Simulation summary

At the GLLB-SC level, a sheet of cadmium(II) chloride (CdCl2) shows an electron effective mass of 0.55 m₀.
At the DFT (PBEsol) level, Au4NBr (space group P-43m) shows a lowest optical phonon frequency at Γ (imaginary shown as negative) of 21.14 cm-1 and an optical birefringence (extraordinary minus ordinary) of 0.000.
At the PET-OMAD-S (machine-learned potential) level, ordered Zr0.5Ti0.5C (space group P-6m2) shows a C44 of 188.8 GPa, a polycrystalline Poisson's ratio ν (Hill average) of 0.217, a longitudinal sound velocity v_l (polycrystalline) of 8.386 km s⁻¹, an isotropic aggregate V_S of 5.044 km s⁻¹ and a Θ_D (elastic) of 741.0 K.
According to DFT (PBEsol), tetragonal barium dioxide (uniaxial [100] strain of +1%) (remark: without LO-TO splitting) has a highest-frequency Γ mode without LO–TO splitting of 920 cm-1. As measured, unstrained BaO2 (I4/mmm) has a highest zone-centre phonon of 843 cm⁻¹ (powder, Raman).
At the DFT (PBE) level, RuCoNi2 (space group Cc) (+2.4% uniaxial strain along [100]) shows a lattice parameter a of 5.241 angstrom, a unit-cell parameter b of 8.821 angstrom, a lattice parameter c of 4.828 angstrom, a mass density of 9.722 g/cm^3, a nearest-neighbor distance averaged over all atoms of 2.502 angstrom and a shortest Co nearest-neighbour distance of 2.489 angstrom.
According to DFT (PBE), boron subphosphide (B6P) (space group R-3m) (under an applied pressure of 3 GPa) (remark: without LO-TO splitting) has a highest-frequency Γ mode without LO–TO splitting of 1061 cm-1.
According to SevenNet-l3i5 (machine-learned potential), AgTe2Se (space group I4/mmm) has an average volume per atom of 27 Å^3/atom.
According to HSE06 hybrid DFT, HfPtTe4 (space group P2/m) has a calculated band gap of 0.0 eV.
According to PET-OMat-S (machine-learned potential), Ru3Sn2 (space group R-3m) has a bulk modulus B_0 of 152 GPa.
According to DFT (PBEsol), AgScOS (space group P3m1) has a mass density of 4.781 g/cm^3, a nearest-neighbor distance averaged over all atoms of 2.208 angstrom, a lattice parameter a of 3.628 angstrom, a lattice parameter c of 6.121 angstrom and a mean bond length between the Sc site and its 4 nearest neighbours of 2.164 angstrom.
At the LAK level, PdSb (space group P63/mmc) (started as wurtzite) shows a D(E) averaged from about 0.2 eV below to about 0.2 eV above E_F of 0.680 states/eV per atom and an E − E(P63/mmc) of 192.6 meV atom⁻¹.
At the PW91 level, In2Au2SbAs2P (space group Pmm2) shows a D(E) averaged from about 0.2 eV below to about 0.2 eV above E_F of 0.401 states/eV per atom.
At the GW (G0W0@LDA) level, rhombohedral barium titanium oxide ((0001) in-plane biaxial strain of -1.2%) shows a calculated band gap of 4.1 eV. As measured, BaTiO3 (P4mm) has a band gap of 3.2 eV (undoped).
At the DFT (PBE) level, 2H-elemental silver ((0001) in-plane biaxial strain of -1.5%) shows a lattice parameter a of 2.889 angstrom, a lattice parameter c of 4.865 angstrom, a mass density of 10.19 g/cm^3, a nearest-neighbor distance averaged over all atoms of 2.889 angstrom, a shortest Ag nearest-neighbour distance of 2.889 angstrom and a longest Ag bond length in the first coordination shell of 2.949 angstrom. Experimentally, unstrained Ag (Fm-3m) has a density of 10490 kg/m³ (>99% pure). Experimentally, unstrained Ag (P63/mmc) has a = 2.93, c = 4.79 Å (diffraction).
At the RPBE level, Ca3AsSb (space group Pmm2) ((001) in-plane biaxial strain of +2%) (remark: doubtful) shows an electron effective mass of 0.32 m₀.
At the optB88-vdW level, TiSnAs2Se2 (space group Imm2) (remark: doubtful: it includes the strain energy of another functional's geometry) shows a formation energy of -0.4 eV per atom.
At the DFT (PBEsol) level, elemental tin (Sn) (space group Pm-3m) shows an average volume per atom of 28 Å^3/atom. When Sn (I41/amd) is measured, the volume is 27.06 Å³/atom (298 K, diffraction).
At the DFT (PBE) level, ordered In0.625Ga0.375S (space group C2) shows an electron effective mass of 0.32 m₀.
According to DFT (PBEsol), dinickel germanide (Ni2Ge) (space group P63/mmc) (under an applied pressure of 4.5 GPa) has an average volume per atom of 11 Å^3/atom.
At the r2SCAN meta-GGA level, Pb6S5Se (space group C2/m) ((001) in-plane biaxial strain of +1.5%) shows a longest Pb bond length in the first coordination shell of 3.087 angstrom and a lattice strain perpendicular to the (001) planes of -1.295 %.
According to PET-OMAD-S (machine-learned potential), MgTlH3 (space group Pm-3m) (remark: without LO-TO splitting) has a highest-frequency Γ mode without LO–TO splitting of 1169 cm-1.
According to DFT-LDA, L12 MnNi3 (space group Pm-3m) has a net magnetic moment μ of 1.0 Bohr magnetons per atom. Experimentally, MnNi3 (Pm-3m) has a saturation moment per atom of 1.1 μB (Cu3Au type, 0 K, ordered state).
At the DFT (PBE) level, SrMgI4 (space group R-3m) shows an average volume per atom of 40 Å^3/atom.
According to DFT-LDA, Ca2FeCoO6 (space group Fm-3m) has a net magnetic moment μ of 0.5 Bohr magnetons per atom.
According to DFT (PBEsol), SnSi3C2Ge2 (space group Pm) (under an applied pressure of 15 GPa) has a D(E) averaged from about 0.2 eV below to about 0.2 eV above E_F of 0.210 states/eV per atom.
At the HSE06@PBE level, GaAl2As2Sb (space group Imm2) shows a calculated band gap of 1.7 eV.
According to PET-OMat-S (machine-learned potential), Al2CTe (space group R3m) (+1.5% shear, axes [1-100] and [0001]) has an E_strain of 0.228 meV atom⁻¹ and a shear stress of 0.266 GPa.
According to PBE+D3(BJ), SnPtTe4 (space group P2/m) has a mass density of 8.471 g/cm^3, a nearest-neighbor distance averaged over all atoms of 2.774 angstrom, a lattice parameter a of 5.361 angstrom, a unit-cell parameter b of 4.141 angstrom, a lattice parameter c of 7.278 angstrom and a ∠(a, c) of the conventional cell of 90.73 degrees.
At the DFT (PBE) level, TiGeSi (space group C2/c) (uniaxial [100] strain of +1%) shows a lattice parameter a of 4.983 angstrom, a unit-cell parameter b of 8.461 angstrom, a lattice parameter c of 5.001 angstrom, a mass density of 5.391 g/cm^3, a nearest-neighbor distance averaged over all atoms of 2.591 angstrom and a shortest Si nearest-neighbour distance of 2.583 angstrom.
At the DFT (PBEsol) level, RuCo (space group Cm) (-4.5% uniaxial strain along [001]) shows a lattice parameter a of 11.18 angstrom, a unit-cell parameter b of 2.581 angstrom, a lattice parameter c of 4.890 angstrom, a mass density of 11.57 g/cm^3, a nearest-neighbor distance averaged over all atoms of 2.417 angstrom and a shortest Co nearest-neighbour distance of 2.399 angstrom.
At the SevenNet-0 (machine-learned potential) level, MgZn2S2Se (space group P3m1) shows an average volume per atom of 22 Å^3/atom.
At the WC level, Sb (space group Pm-3m) shows an average volume per atom of 29 Å^3/atom. When it is measured, the volume is 31.55 Å³/atom (diffraction).